Computed values

Cu1 Te4 Ti2 in No. 141, tin replacing titanium, site fraction 1/8 by PBEsol → density of electronic states g(E) within roughly 0.4 eV on either side of the Fermi level 0.577 states/eV per atom, net μ_spin per cell 0.000 Bohr magnetons, largest on-site spin moment 0.000 Bohr magnetons
Ti5Zn2Ga5 in C2/m, Ta substituting for Ti (next to 6 Ga, 2 Ti and 4 Zn), 20% Ta by r2SCAN → cell parameter a 13.66 Å, lattice constant b 4.078 Å, cell parameter along the c axis 8.501 Å, ⟨d⟩ from the doped site to its 12 NNs 2.814 Å, change in cell volume per atom 0.353 %
Al12 Co1 Mn1 in No. 38, neutral aluminum monovacancy (next to 10 Al and 1 Mn), relative to the pure elements, supercell of 42 atoms by PBEsol → formation enthalpy 0.48 eV
C1 N7 Zr8 in No. 123, neutral nitrogen monovacancy (site 1 of 4), 32-site supercell by HSEsol → density of electronic states g(E) within roughly 0.4 eV on either side of the Fermi level 0.288 states/eV per atom
Co5 Ge3 in No. 193, zinc replacing germanium, site fraction 1/12 by r2SCAN → cell parameter a 6.877 Å, cell parameter along the c axis 4.743 Å, ⟨d⟩ from the doped site to its 9 NNs 2.513 Å, change in cell volume per atom -0.192 %
Ba1 Ge1 Li2 O4 in No. 121 by rVV10 → conduction-band effective mass 0.45 m_e
Hf1 Ir6 Si4 in No. 187, neutral iridium monovacancy (12-fold site), relative to the pure elements, supercell of 33 atoms by PET-OMat-S (machine-learned potential) → formation enthalpy 1.70 eV
NaCdAs in F-43m by PET-OMAD-S (machine-learned potential) → average volume per atom 23.1 Å3/atom; vs expt.: NaCdAs (Pnma): volume 22.71 Å³/atom (diffraction)
Au2 Ga2 Mg1 Sr1 in No. 164 by r2SCAN+SOC → density of electronic states g(E) within roughly 0.2 eV on either side of the Fermi level 0.336 states/eV per atom
V3 W5(110) slab in No. 123, 8.7-Å-thick slab by HSE06 (remark: doubtful) → density of electronic states g(E) within roughly 0.2 eV on either side of the Fermi level 0.500 states/eV per atom
Li2 O13 Ti6 in No. 12, nitrogen replacing oxygen (site 2 of 7), x_N = 7.69% by WC → net μ_spin per cell 1 Bohr magnetons, largest on-site spin moment 0.260 Bohr magnetons
Si1 Ti1, thin film exposing the (010) face, ca. 8 Å thick, outermost titanium exchanged for niobium by LDA → WF 4.10 eV
BiTeO3I in P21/c, Pb substituting for Bi, 1 in 4 by rVV10 → net μ_spin per cell 1 Bohr magnetons, largest on-site spin moment 0.249 Bohr magnetons
Co8 Ta3 W1 in No. 156, niobium replacing tantalum (next to 12 Co, 1 Ta and 3 W), site fraction 1/9 by r2SCAN+SOC (remark: doubtful: it includes the strain energy of another functional's geometry) → substitutional energy 0.22 eV
Cd3 O12 Sn3 W1 in No. 146, neutral tin monovacancy, 38-site supercell by AM05 (remark: doubtful: the moment doesn't fit the electron count, so bands are partly filled on this k-mesh) → net μ_spin per cell 2.839 Bohr magnetons, largest on-site spin moment 0.515 Bohr magnetons
brannerite UTi2O6, bismuth replacing titanium, site fraction 1/8 by PBEsol → net μ_spin per cell 7 Bohr magnetons, largest on-site spin moment 1.314 Bohr magnetons